First-principles data

formula & space group & system & functional & atomic volume [Å³/atom] & experimental value \\
\hline
PbZrSr$_{2}$O$_{6}$ & P4/mmm & - & AM05 & 14.6 & - \\
cubic PbZrO3 & Pm-3m & started as Pm-3m & PBE & 14.6 & PbZrO3 (Pbam): volume 14.25 Å³/atom (300 K, diffraction) \\
Sn6O & P-31c & - & PBE & 25.2 & - \\
ZrPbN$_{2}$ & P3m1 & under 6 GPa pressure & LDA & 17.3 & - \\
MnP-type PdSi & Pnma & (010) in-plane biaxial strain of +4.5% & PBEsol & 14.7 & unstrained PdSi (Pnma): volume 14.65 Å³/atom (diffraction) \\
Cd$_{7}$S$_{2}$Se$_{5}$ & Immm & Immm chemical order, 48% hetero-pairs & PET-MAD-S 1.6 (machine-learned potential) & 22.1 & - \\
TiW & Cmmm & -2% biaxial strain in the (001) plane & PBEsol & 15.4 & - \\
AgGaSeTe & I212121 & - & LDA & 26.1 & - \\
Hf3Zr2C5 & R-3m & +2% uniaxial strain along [0001] & PBE & 12.7 & - \\
chalcopyrite AgGaSe2 & I-42d & -3.6% biaxial strain in the (001) plane & PBE & 25.2 & unstrained AgGaSe2 (I-42d): volume 24.26 Å³/atom (diffraction) \\
PdPtSi$_{2}$ & P2$_{1}$/m & +1.2% uniaxial deformation along [001] & PET-OMat-S (machine-learned potential) & 15.3 & - \\
GaFe$_{2}$N & P2$_{1}$ & - & PET-OMat-S (machine-learned potential) & 11.0 & - \\
C2SiN4 & Cc & - & MACE-MPA-0 (machine-learned potential) & 7.7 & - \\
TaAs & I4$_{1}$md & - & PET-OMat-S (machine-learned potential) & 17.6 & - \\
PdCoGe$_{2}$ & Pmn2$_{1}$ & -1.5% uniaxial deformation along [100] & PW91 & 15.0 & - \\
Sn$_{4}$AgAu$_{2}$Cu & P2/m & - & PBEsol & 21.4 & - \\
ordered Sc$_{0.4}$In$_{0.2}$Al$_{0.4}$N & Immm & -3% uniaxial deformation along [100] & PET-OMat-S (machine-learned potential) & 10.6 & - \\
ordered ZnS$_{0.5}$Se$_{0.5}$ & P$\bar{4}$m2 & (001) in-plane biaxial strain of +0.5% & CHGNet 0.3.0+D3(BJ) (machine-learned potential) & 21.0 & - \\
Zn$_{2}$AuPd$_{4}$Zr & R$\bar{3}$m & under 10 GPa pressure & PBE & 15.2 & - \\
RhPt & P4/mmm & +1.6% biaxial strain in the (110) plane & PBEsol & 14.4 & - \\
CsGaO2 & Fd-3m & at 5 GPa & PET-MAD-S 1.6 (machine-learned potential) & 17.7 & - \\
cubic GeTe & Fm-3m & - & PBE & 27.0 & volume 27.16 Å³/atom (diffraction) \\
NiMoP2 & P63/mmc & - & PBE & 13.6 & - \\
ordered In$_{0.75}$Ga$_{0.25}$P$_{0.5}$As$_{0.5}$ & Cm & (001) in-plane biaxial strain of -1% & PET-MAD-S 1.6 (machine-learned potential) & 25.3 & - \\